crystal & symmetry & system & functional & remark & result & experiment \\
\hline
LiScAs2O7 & C2 & -2.4% [100] uniaxial strain & DFT-PBE & - & mean electron mass 0.59 m_e & - \\
α-GaPO4 & - & - & RPBE & - & mean electron mass 0.53 m_e & - \\
Si2CGe & Pmm2 & under +2.25% shear between [100] and [001] & DFT (r2SCAN) & - & density of states within about 0.2 eV of the Fermi level 0.103 states/eV per atom & - \\
AlTaO4 & C2/m & - & PET-MAD-S 1.6 (machine-learned potential) & - & volume 11.7 Å³/atom & volume 11.73 Å³/atom (diffraction) \\
BaHfSbBi & R3m & - & SCAN & - & theoretical band gap 0.00 eV & - \\
orthorhombic tridymite (SiO2) & C2221 & - & DFT-PBE & without LO-TO splitting & top optical phonon 1220 cm-1 & SiO2 (P42/mnm): highest zone-centre phonon 966.2 cm⁻¹ (Raman) \\
PbO & - & sheet & DFT-PBE & - & mean electron mass 0.41 m_e & - \\
TaRu2Al & P4/mmm & - & PET-OMat-S (machine-learned potential) & without LO-TO splitting & top optical phonon 351 cm-1 & - \\
fcc Fe & Fm-3m & - & PBE+rVV10L & - & elastic Debye temperature 613.6 K & Fe (phase not stated): Debye temperature 470 K (low temperature limit) \\
WS2 & - & sheet, biaxially strained in plane by -1% & PET-MAD-S 1.6 (machine-learned potential) & - & energy relative to the unstrained cell 3.721 meV/atom; mean in-plane stress, positive in tension -2.042 N/m & - \\
SrZrAl8 & C2/m & - & PET-OMat-S (machine-learned potential) & - & volume 20.2 Å³/atom & - \\
ZrTiO4 & P-3m1 & - & PBE+D3(BJ) & - & density 4.374 g/cm³; mean distance to the nearest neighbour 2.049 Å; lattice constant a 3.134 Å; lattice constant c 9.065 Å; mean distance from the O site to its 3 nearest neighbours 2.049 Å & ZrTiO4 (orthorhombic, Pbcn): density 5.15 g/cm³ (theoretical density from unit cell) \\
MgBi2O5 & Cmcm & - & PW91 & - & energy of formation -1.31 eV/atom & - \\
GeP & - & sheet, biaxially strained in plane by +2.25% & r²SCAN+D3(BJ) & - & ionization energy 5.88 eV & - \\
ScNbH2 & Pmmm & +1.6% [100] uniaxial strain & DFT-PBE & without LO-TO splitting & top optical phonon 1389 cm-1 & - \\
RbLaS2 & R-3m & +2.4% biaxial strain in the (10-10) plane & HSE06@PBE & - & theoretical band gap 3.49 eV & RbLaS2 (R-3m): band gap 3.84 eV (doped, band edge in photoluminescence excitation) \\